Simulation summary

Formula, Space group, Theory, Remark, E_f [eV/atom], lab value
CrTaNb4N6, P3m1, MACE-MPA-0 (machine-learned potential), -, -0.9, -
ZrVN2, P-6m2, r²SCAN+rVV10, -, -1.5, -
InB2N2P, P3m1, PET-OMAD-S (machine-learned potential), -, 0.0, -
Li2PbSb2O7, I4/mmm, PBE, -, -1.3, -
CoCuIn, P3m1, PBE, -, 0.3, -
rock-salt yttrium monoarsenide, -, AM05, -, -1.6, "formation enthalpy = -324 kJ/mol (298 K, thermochemical tables)"
LaAgOSe, I41md, PBEsol, -, -1.7, -
Al2SeTe2, R-3m, LDA, doubtful: it includes the strain energy of another functional's geometry, -0.4, -